crystal, case, method, calculated electronic band gap [eV], lab value
rock-salt calcium telluride, based on the r²SCAN-rVV10 crystal structure, CAM-B3LYP, 4.98, optical gap = 4.1 eV